According to GGA-PBEsol, Mg2Pb2Zn3S7 (Cm) (on the lattice of Mg2Cd2Zn3S7) (remark: doubtful) has a mean electron mass of 0.99 m_e.
At the rVV10 level, C5H5Cl3Ti (P2_1/m) (at 0.5 GPa) (remark: doubtful) shows a mean electron mass of 3.97 m_e.
At the TPSS level, Cs2TaSBr5 (I4mm) (remark: doubtful) shows a mean electron mass of 1.54 m_e.
As measured, ZnSe (F-43m) has an electron mass of 0.13 m_e. According to GGA-PBEsol, ZnSe (R3m) has a mean electron mass of 0.09 m_e.
At the vdW-DF-C09 level, Rb3NbO4 (I-42m) (+3% biaxial strain in the (100) plane) shows a mean electron mass of 0.57 m_e.
At the LMBJ level, ordered Mg0.875Zn0.125O (R-3m) shows a mean electron mass of 0.63 m_e.
According to GGA-PBEsol, MgCdHg4S6 (Cm) (+0.8% uniaxial strain along [100]) has a mean electron mass of 0.05 m_e.
According to r²SCAN, BiNbO4 (Cmc21) has a mean electron mass of 0.90 m_e.
According to N12-SX, Hf3PtS8 (P-3m1) has a mean electron mass of 0.60 m_e.
According to LDA, CdZn3S3Te (R3m) has a mean electron mass of 0.14 m_e.
At the r²SCAN level, LuNbO4 (I41/a) (on the lattice of LuBiO4) shows a mean electron mass of 2.18 m_e.
According to r2SCAN+D4, 3R-LaCuO2 (+1.6% biaxial strain in the (10-10) plane, other dimensions held) (remark: doubtful) has a mean electron mass of 0.79 m_e.
According to GGA-PBEsol, LiZn2AlO4 (I-42m) has a mean electron mass of 0.32 m_e.
At the HSE06+D3(BJ) level, C16H20S2 (P-1) (remark: doubtful: the cell isn't fully relaxed) shows a mean electron mass of 2.82 m_e.
According to GGA-PBEsol, YSc2In2N5 (R3m) has a mean electron mass of 0.54 m_e.
At the N12 level, CaLa2PbO6 (R-3) shows a mean electron mass of 0.77 m_e.